r2SCAN predicts that Co2Na7RbO6 (No. 12) has a maximum local spin moment of 2.510 Bohr magnetons.

r2SCAN gives NiMnY2O6 (No. 187) a maximum local spin moment of 3.099 Bohr magnetons. When NiMnY2O6 (P21/c) is measured, the ordered moment is 3.12 μB (for Mn, 10 K, neutron powder diffraction).

PBE+U predicts that Nb2MnLi2O7 (No. 139) has a maximum local spin moment of 4.690 Bohr magnetons.

LDA+U predicts that a sheet of NiCoBr4 has a maximum local spin moment of 2.629 Bohr magnetons.

vdW-DF-cx predicts that AlFeBi2O6 (No. 146) (under biaxial strain of +3% in the (0001) plane, other dimensions fixed) (remark: not the ground state) has a maximum local spin moment of 3.948 Bohr magnetons.

r2SCAN predicts that NiClI (No. 160) has a maximum local spin moment of 1.490 Bohr magnetons.

SCAN predicts that FeLiS2O8 (No. 12) (4 GPa) has a maximum local spin moment of 4.182 Bohr magnetons. Experimentally, FeLiS2O8 (P21/c) at ambient pressure has an ordered moment of 4.33 μB (for Fe, 1.85 K, neutron powder diffraction).

PBE gives Sn2Co3S2 (No. 166) (biaxially strained by -1% in the (0001) plane) a maximum local spin moment of 0.353 Bohr magnetons, an E_strained − E_unstrained of 2.178 meV per atom and an average in-plane stress (tensile positive) of -2.150 GPa. Experimentally, unstrained Sn2Co3S2 (rhombohedral shandite, R-3m) has an ordered moment of 0.3 μB (for Co, earlier transport measurements as cited).

PBEsol+U gives chromium orthoniobate (No. 65) (spins antiparallel between neighbouring (010) planes) a maximum local spin moment of 2.942 Bohr magnetons.

r2SCAN predicts that chromous oxide (No. 131) has a maximum local spin moment of 3.396 Bohr magnetons.

LAK gives lanthanum orthochromite (No. 221) (remark: not the ground state) a maximum local spin moment of 2.742 Bohr magnetons. In the lab, LaCrO3 (Pnma) shows an ordered moment of 2.8 μB (powder, for Cr, neutron diffraction).

HSE03 gives Sn2InCuO6 (No. 25) (-2.4% uniaxial deformation along [001]) a maximum local spin moment of 0.070 Bohr magnetons.